First-principles data

We ran HSE06 on CeIrGe3 [I4mm] and found that its density of states within about 0.2 eV of the Fermi energy is 0.219 states/eV per atom, its spin polarisation of the electronic states near the Fermi level is -3.15 % and its maximum site-projected spin moment is 0.988 μ_B. In experiments on it, the ordered moment is 0.62 μB (for Ce, 1.5 K, powder neutron diffraction). We ran r²SCAN on WGaP (tungsten gallium phosphide) [No. 5] ((001) biaxial strain, ε = +4.5%) and found that its density of states within about 0.2 eV of the Fermi energy is 0.310 states/eV per atom, its strain energy is 44.19 meV/atom and its ⟨σ<sub>∥</sub>⟩ (tension positive) is 9.910 GPa. We ran r²SCAN on Ti<sub>2</sub>BiSb<sub>3</sub> (titanium bismuth antimonide) [No. 42] ((001) biaxial strain, ε = -0.5%) and found that its density of states within about 0.2 eV of the Fermi energy is 0.314 states/eV per atom, its strain energy is 0.702 meV/atom and its ⟨σ<sub>∥</sub>⟩ (tension positive) is -0.899 GPa. When A15 Ti<sub>3</sub>Ir [No. 223] (+2% strain along the [001] axis, no transverse cell relaxation) is calculated with r²SCAN+SOC, the density of states within about 0.2 eV of the Fermi energy is 1.256 states/eV per atom, the strain energy is 3.582 meV/atom and the stress along the uniaxial loading direction (positive for tension) is 3.741 GPa. We ran r²SCAN+rVV10 on YNi<sub>3</sub>B<sub>2</sub> (yttrium nickel boride) [No. 191] (lattice fixed to that of YRh<sub>3</sub>B<sub>2</sub>) and found that its density of states within about 0.2 eV of the Fermi energy is 0.616 states/eV per atom and its maximum site-projected spin moment is 0.000 μ_B. We ran WC on intermetallic AgAuNiSn [No. 156] and found that its density of states within about 0.2 eV of the Fermi energy is 0.403 states/eV per atom and its average Fermi velocity is 5.842 10⁵ m/s. We ran BEEF-vdW on LaLu5IrSe2 [Amm2] and found that its density of states within about 0.2 eV of the Fermi energy is 0.713 states/eV per atom. We ran vdW-DF-cx on TiMoSe<sub>2</sub>Te<sub>2</sub> [No. 156] (+2.4% (0001) biaxial strain, out-of-plane dimension fixed) (remark: doubtful: the average over energy may be far from the value at the Fermi level itself, and can even change the other way) and found that its density of states within about 0.2 eV of the Fermi energy is 0.343 states/eV per atom. When BaMgCu [P4/nmm] (+1% biaxial strain in the (001) plane) is calculated with PBEsol, the density of states within about 0.2 eV of the Fermi energy is 0.779 states/eV per atom and the ⟨σ<sub>∥</sub>⟩ (tension positive) is 0.139 GPa. When intermetallic Nb<sub>2</sub>Co [No. 164] ((0001) biaxial strain, ε = -2%) is calculated with PBEsol, the density of states within about 0.2 eV of the Fermi energy is 0.897 states/eV per atom, the spin polarisation of the electronic states near the Fermi level is 24.30 %, the maximum site-projected spin moment is 0.886 μ_B, the MCA energy (positive for easy-axis anisotropy) is 0.021 meV/atom, the K<sub>u</sub> is 0.232 MJ/m³ and the orbital moment m<sub>orb</sub> of the most strongly magnetic element is 0.046 μ_B. When intermetallic Ni<sub>5</sub>In<sub>2</sub>Bi [No. 139] is calculated with TASK, the density of states within about 0.2 eV of the Fermi energy is 0.631 states/eV per atom. We ran v2-sregTM on B1 cadmium monoxide (+2% (001) biaxial strain, out-of-plane dimension fixed) and found that its density of states within about 0.2 eV of the Fermi energy is 0.211 states/eV per atom and its average Fermi velocity is 2.071 10⁵ m/s.